First-principles data

Sc2Ga5Al in Pbam was studied in DFT (r2SCAN), where its length of lattice vector a equals 5.757 Å, its b lattice parameter equals 11.44 Å and its c-axis lattice parameter equals 4.090 Å.

Within DFT (r2SCAN), P replacing S (site 5 of 5) in Mg2Pb5S5Se2 in Cm (1-in-15 replacement) is found to have a length of lattice vector a of 7.077 Å, a b lattice parameter of 4.086 Å, a c-axis lattice parameter of 24.11 Å, an average distance from the impurity site to the 6 nearest atoms of 2.811 Å and an atomic volume change ΔΩ/Ω0 of -0.222 %.

A 2D sheet of Cu2VS4 was studied in DFT (r2SCAN), where its length of lattice vector a equals 5.398 Å and its out-of-plane distance between the outermost atoms equals 2.450 Å.

A slab model of the (100) surface of Ti2Pd2Ag (slab thickness of about 15 Å, surface indexed in the ordered cell) was studied in DFT (PBEsol), where its length of lattice vector a equals 2.888 Å, its b lattice parameter equals 7.424 Å, its average nearest-neighbor distance ⟨dNN⟩ equals 2.636 Å and its out-of-plane distance between the outermost atoms equals 13.30 Å.

Ag3MnP2O8 in P-1 was studied in hybrid DFT (HSE06), where its length of lattice vector a equals 4.793 Å, its b lattice parameter equals 5.243 Å and its c-axis lattice parameter equals 7.647 Å.

PtPdCuSn in I-4m2 was studied in DFT (r2SCAN), where its length of lattice vector a equals 4.066 Å and its c-axis lattice parameter equals 7.460 Å.

Within DFT (r2SCAN), Pb replacing Al in TiMnFeAl in F-43m (1-in-8 replacement) (remark: doubtful) is found to have a length of lattice vector a of 6.090 Å, an average distance from the impurity site to the 8 nearest atoms of 2.734 Å and an atomic volume change ΔΩ/Ω0 of 2.711 %.

Tc replacing Mn in a sheet of Mn2CoO6 (1-in-8 replacement) was studied in DFT (r2SCAN) (remark: doubtful), where its length of lattice vector a equals 4.936 Å, its out-of-plane distance between the outermost atoms equals 1.919 Å, its average distance from the impurity site to the 6 nearest atoms equals 1.966 Å and its relative change in area per atom equals 1.278 %.

Au replacing Ag in monoclinic Ag2CO3 (1-in-12 replacement) was studied in DFT (r2SCAN), where its length of lattice vector a equals 3.171 Å, its b lattice parameter equals 9.651 Å, its c-axis lattice parameter equals 4.969 Å and its atomic volume change ΔΩ/Ω0 equals 1.020 %.

Within DFT (r2SCAN), Ge substituting for Sn in Hf2Sn in I4/mcm (1 in 8) is found to have a length of lattice vector a of 6.839 Å, a c-axis lattice parameter of 5.554 Å, an average distance from the impurity site to the 10 nearest atoms of 2.845 Å and an atomic volume change ΔΩ/Ω0 of -1.502 %.

TaPd5Al4 in P4/mmm was studied in DFT (r2SCAN), where its length of lattice vector a equals 2.969 Å, its c-axis lattice parameter equals 16.52 Å, its density equals 9.361 g/cm^3, its average nearest-neighbor distance ⟨dNN⟩ equals 2.644 Å and its minimum distance between any two atoms equals 2.600 Å.

Within DFT (r2SCAN), Si replacing As (site 1 of 3) in In8N3As5 in Pmm2 (1-in-10 replacement) is found to have a length of lattice vector a of 3.955 Å, a b lattice parameter of 16.20 Å, a c-axis lattice parameter of 5.698 Å, an average distance from the impurity site to the 4 nearest atoms of 2.607 Å and an atomic volume change ΔΩ/Ω0 of -0.341 %.

Experiment gives Zn3BPO7 (Cm) a = 9.725, b = 12.72, c = 4.874 Å (single crystal, single-crystal X-ray diffraction, on the paper's own axes). Within hybrid DFT (HSE06), Zn3BPO7 in Cm is found to have a length of lattice vector a of 9.757 Å, a b lattice parameter of 12.85 Å and a c-axis lattice parameter of 4.914 Å.

Cu substituting for Pd in BaPd2Al3 in P6/mmm (1 in 12) was studied in DFT (r2SCAN), where its length of lattice vector a equals 5.776 Å, its c-axis lattice parameter equals 4.153 Å, its average distance from the impurity site to the 6 nearest atoms equals 2.650 Å and its atomic volume change ΔΩ/Ω0 equals -0.322 %.

Within DFT (r2SCAN), Sc4InBiN2 in P-6m2 is found to have a length of lattice vector a of 3.329 Å and a c-axis lattice parameter of 14.54 Å.

Cd replacing Al in Pt2Al in Pnma (1-in-8 replacement) was studied in DFT (r2SCAN), where its length of lattice vector a equals 5.446 Å, its b lattice parameter equals 4.086 Å, its c-axis lattice parameter equals 8.011 Å, its average distance from the impurity site to the 10 nearest atoms equals 2.774 Å and its atomic volume change ΔΩ/Ω0 equals 1.805 %.